Q: What does SevenNet-l3i5 (machine-learned potential) give for alpha-quartz SiO2?
A: The ΔH_f is -2.79 eV/atom.
In the lab, SiO2 (P3221) shows a formation enthalpy of -910.9 kJ/mol (298 K, Kubaschewski thermochemical tables).

Q: What does PBE+D3(BJ) give for Sn2SSe3 [P-3m1] (P-3m1 order with 25% unlike pairs)?
A: The ΔH_f is -0.40 eV/atom.

Q: What does LDA give for tetragonal Ru2CoPd [P4/mmm, no. 123] (remark: doubtful: it includes the strain energy of another functional's geometry)?
A: The ΔH_f is 0.23 eV/atom.

Task: estimate the LAK result for SnWO5 [Pm] (remark: doubtful: it includes the strain energy of another functional's geometry).
Answer: ΔH_f -2.05 eV/atom

Task: estimate the SevenNet-0 (machine-learned potential) result for Tl2SnF6 [P-3m1].
Answer: ΔH_f -2.24 eV/atom

Task: estimate the LDA result for orthorhombic CoAl [Pmm2, no. 25] (starting from the Pm structure) (remark: doubtful: it includes the strain energy of another functional's geometry).
Answer: ΔH_f -0.30 eV/atom
Experiment gives CoAl (Pm-3m) a formation enthalpy of -26.4 kcal/mol, or -0.572 eV/atom (298 K).

Task: estimate the PBE result for orthorhombic SbNbSe4 [Cmmm, no. 65].
Answer: ΔH_f -0.29 eV/atom

Q: What does PET-MAD-S 1.6 (machine-learned potential) give for rhombohedral HfWCSi [R3m, no. 160]?
A: The ΔH_f is -0.38 eV/atom.

Q: What does LDA give for sellaite (MgF2)?
A: The ΔH_f is -3.77 eV/atom.
When it is measured, the formation enthalpy is -1124 kJ/mol (298 K, fluorine bomb calorimetry).

Q: What does PBE+D3+SOC give for Mg2PCl [P3m1]?
A: The ΔH_f is -1.16 eV/atom.

Task: estimate the r2SCAN result for tetragonal Sr2ZrRuO6 [I4/m, no. 87].
Answer: ΔH_f -2.87 eV/atom

Task: estimate the LDA result for orthorhombic TiTa2Si6 [C222, no. 21].
Answer: ΔH_f -0.63 eV/atom

Task: estimate the PBEsol result for trigonal ordered ScIn0.5Ga0.5Se3 [P-3m1, no. 164] (remark: doubtful: it includes the strain energy of another functional's geometry).
Answer: ΔH_f -0.88 eV/atom

Task: estimate the PET-OMAD-S (machine-learned potential) result for monoclinic ordered PbS0.25Se0.5Te0.25 [C2/m, no. 12].
Answer: ΔH_f -0.48 eV/atom

Task: estimate the PBEsol+D3(BJ) result for Au5HI4 [I4/mmm] (remark: doubtful: it includes the strain energy of another functional's geometry).
Answer: ΔH_f 0.01 eV/atom

Task: estimate the PBEsol result for 4H-SiC [P63mc, no. 186] (initial structure: P63mc, variant 1).
Answer: ΔH_f -0.27 eV/atom
Measurements on it find a formation enthalpy of -66.6 kJ/mol (4H).

Task: estimate the MS2 result for orthorhombic SnPt3S4 [Pmmm, no. 47] (remark: doubtful: it includes the strain energy of another functional's geometry).
Answer: ΔH_f -0.24 eV/atom

Q: What does PBE give for Rb2SrPbBr6 [P21/c]?
A: The ΔH_f is -1.75 eV/atom.

Q: What does PBE+U give for double perovskite Ca2GdTaO6?
A: The ΔH_f is -3.58 eV/atom.

Q: What does PET-OMat-S (machine-learned potential) give for monoclinic Ni3Sn2Sb2 [Cm, no. 8]?
A: The ΔH_f is -0.21 eV/atom.

Q: What does r2SCAN give for CuAl5S8 [F-43m]?
A: The ΔH_f is -1.19 eV/atom.

Task: estimate the r2SCAN result for trigonal In2AlAs3 [P3m1, no. 156].
Answer: ΔH_f -0.45 eV/atom

Q: What does rSCAN give for tetragonal LaTi2TaO8 [I-4m2, no. 119] (remark: doubtful: it includes the strain energy of another functional's geometry)?
A: The ΔH_f is -3.26 eV/atom.

Q: What does LDA give for orthorhombic ScBN2 [Amm2, no. 38]?
A: The ΔH_f is -1.21 eV/atom.